Calculated properties

compound  space group  method  result  expt.
Sr5AuZn4  P4/mmm  r²SCAN  R at λ = 450 nm 52 %; R at λ = 550 nm 59 %; R at λ = 633 nm 56 %; R at λ = 650 nm 56 %  -
Sr₂AmO₄  Pbam  r²SCAN  hull distance 0.0 meV/atom; E_coh per atom 5.55 eV atom⁻¹; ρ 7.12 g/cm3; energy of formation including the spin-orbit interaction -3.135 eV atom⁻¹  -
CrCl3  C2/m  GW (G₀W₀@r²SCAN)  calculated band gap E_g 4.11 eV  optical gap = 3.1 eV (monoclinic layered, optical transmission)
BiMg2CrO6  Cmcm  r²SCAN+U  effective DOS N_v (T = 300 K) 8.8e+19 cm^-3; energy offset ΔE to the next same-spin valence band 0.31 eV; energy separation between the spin-up and spin-down valence-band maxima 2.23 eV  -
Bi₄Ir₆O₁₉  I23  r²SCAN  plasma energy 1.00 eV; Fermi velocity v_F (rms) 1.51 ×10⁵ m/s; electrical resistivity times electron MFP 82.0 ×10⁻¹⁶ Ω m²; spin polarization of the current 9 %  -
CaNb₆Sn₆  P6/mmm  r²SCAN  magnitude of the Nb quadrupole coupling constant 86.5 MHz; max. NQR freq. (Nb) 13.5 MHz  -
BaPt₂Si₂  C2/c  r²SCAN  stiffness matrix element C46 4.0 GPa  -
beta-ferric oxide  -  r²SCAN+U  electron effective mass for density of states calculations 18 m₀; effective DOS N_c (T = 300 K) 1.9e+21 cm^-3; E(next same-spin CB) − E(lowest CB) 0.00 eV; hole eff. mass 6.6 m₀; density of states effective mass of holes 8.4 m₀; effective DOS N_v (T = 300 K) 6.2e+20 cm^-3  -
Ru₂HfGa  P4/mmm  r²SCAN  DOS at E_F with SOC 0.46 per eV per atom  -
Sn₆TeSe₂S₃  C2/m  r²SCAN+rVV10  average volume per atom 26.8 Å^3/atom  -
ferrous chloride  C2/m  r²SCAN+U+rVV10  stiffness matrix element C11 76.1 GPa; stiffness matrix element C12 22.2 GPa; stiffness matrix element C13 10.4 GPa; stiffness matrix element C22 84.5 GPa; stiffness matrix element C23 9.8 GPa; stiffness matrix element C33 27.3 GPa  -
KAg₂SbS₄  I4̄2m  HSE06  calculated band gap E_g 1.27 eV  -